First-principles data

Calculations on Ga2MgSe2Te2 (C2) with MACE-MPA-0 (machine-learned potential) yield a mean atomic volume of 30 Å³/atom. With TPSS, we obtain for MgZnO2 (Pmmn) (-0.75% biaxial strain in the (100) plane) a computed minimum vertical band gap of 3.099 eV. In the lab, MgZnO2 (alloy, P63mc) shows a band gap of 4.5 eV (film). Calculations on RhCo4 (I4/m) with PBEsol yield a magnetic moment per atom of 1.5 μB per atom. With PBEsol+DMFT, we obtain for BiIn2Ni3 (P-6m2) a computed electronic band gap of 0.0 eV. With r2SCAN, we obtain for HfSr2O4 (Pbam) a computed minimum vertical band gap of 3.963 eV. With PBEsol, we obtain for SnGeSiN4 (Imma) a compression modulus of 233 GPa. With rMS-RPBEl, we obtain for Ag3AuLa2 (Pmm2) a mean density of states in a window of roughly ±0.4 eV centred on EF of 0.704 states/eV per atom. Calculations on AuNbB (P-62m) (with the lattice vectors of NbNiB) with PBEsol+DMFT yield a largest paramagnetic-state d-shell local moment at long times of 0.083 Bohr magnetons, an instantaneous d-shell moment (maximum over sites) of 1.707 Bohr magnetons and a quasi-particle mass in units of the bare band mass of 1.080.